DFT results

Crystal  Space group  Theory  Result  observed
Ca<sub>2</sub>MnAl<sub>3</sub>  P4<sub>3</sub>32, #212  r²SCAN  net magnetic moment μ 0.00 μ_B/atom  -
CeCuSe<sub>2</sub>  P2<sub>1</sub>/c, #14  HSE06  theoretical band gap 1.66 eV  -
silver indium disulfide  Fd-3m, #227  r²SCAN  V/N 19.9 Å³/atom  AgInS2 (R-3m): volume = 19.76 Å³/atom (diffraction)
YMo<sub>2</sub>N<sub>5</sub>  P4/mmm, #123  r²SCAN  density ρ 5.24 g/cm^3; decomposition energy (negative if stable) 236 meV per atom; cohesive energy E<sub>c</sub> 5.54 eV/atom; density of states at the Fermi energy 0.10 per eV per atom  -